Q: What does r2SCAN meta-GGA give for Al2In2PAsSb2 (space group No. 8)?
A: The E_f is -0.33 eV/atom.

As measured, HfPt3 (P63/mmc) has a volume of 15.83 Å³/atom (diffraction).
Q: What does PET-OMat-S (machine-learned potential) give for Cu3Au-type HfPt3?
A: The cell volume per atom is 16.4 Å³/atom.

Q: What does DFT-LDA give for SnGe4C7 (space group No. 156)?
A: The density of states N(E) averaged over approximately E_F ± 0.4 eV is 0.170 states/eV per atom.

Q: What does B3PW91 give for B2NP (space group No. 122) ((001) plane strained biaxially by -3.6%)?
A: The calculated direct band gap is 4.230 eV.

Q: What does MACE-MPA-0 (machine-learned potential) give for YHfInGa (space group No. 216)?
A: The cell volume per atom is 22.8 Å³/atom.

Q: What does PBEsol+D3(BJ) give for ZnCdGa4O8 (space group No. 12) (remark: doubtful: it includes the strain energy of another functional's geometry)?
A: The E_f is -1.88 eV/atom.

Q: What does PET-MAD-S 1.6 (machine-learned potential) give for Ta2Pd5RuSi4 (space group No. 139)?
A: The B_0 is 194 GPa.

Task: estimate the r2SCAN+D3(BJ) result for P2S3 (space group No. 2).
Answer: B_0 19 GPa

Task: estimate the DFT (PBEsol) result for Mg2Cd2BeTe5 (space group No. 160).
Answer: calculated bandgap 1.41 eV

Task: estimate the r2SCAN meta-GGA result for Sn3O4 (space group P21/c) (-1% uniaxial strain along [001]).
Answer: calculated direct band gap 2.374 eV

Q: What does HSE06 hybrid DFT give for In2S3 (space group No. 12)?
A: The lowest zone-center optical phonon frequency (negative if imaginary) is 29.67 cm⁻¹.

Q: What does HSE06+D3(BJ) give for CuAgS (space group No. 12) (remark: doubtful: the cell and its end members may not have kept one structure)?
A: The enthalpy of mixing ΔH_mix from the C2/m end members Cu2S and Ag2S is 10.53 meV per atom.

Q: What does DFT (PBEsol) give for HfCu2 (space group No. 191) ((0001) plane strained biaxially by +0.75%)?
A: The density of states N(E) averaged over approximately E_F ± 0.2 eV is 0.504 states/eV per atom, the ⟨v_F⟩ is 4.479 10⁵ m/s and the average in-plane stress (σ_xx + σ_yy)/2 (tensile > 0) is 1.637 GPa.

Experimentally, SiO2 (quartz, P3121) at ambient pressure has a thermal conductivity of 8.8 W/(m K) (soil mineral component), a thermal conductivity of 6.19 W/(m K) (in the basal plane, 323 K) and a thermal conductivity of 12.6 W/(m K) (single crystal, along c, 298 K).
Task: estimate the DFT (PBEsol) result for α-quartz SiO2 (space group P3221) (at 12 GPa).
Answer: lowest zone-center optical phonon frequency (negative if imaginary) 154.1 cm⁻¹, Tr(κ_L)/3 at 300 K 13.67 W m⁻¹ K⁻¹, κ_lat ⊥ c at 300 K 9.281 W m⁻¹ K⁻¹, c-axis component of the lattice thermal conductivity tensor at 300 K 22.44 W m⁻¹ K⁻¹ and average κ_L at 300 K (isotopically pure) 13.72 W m⁻¹ K⁻¹

Q: What does SevenNet-l3i5 (machine-learned potential) give for IrRh2Pt (space group I-4m2) (remark: without LO-TO splitting)?
A: The highest phonon wavenumber at q = 0 (without LO–TO splitting) is 186 cm⁻¹.

Q: What does DFT-LDA give for ScCo3Al4 (space group Im-3m)?
A: The cell volume per atom is 12.6 Å³/atom.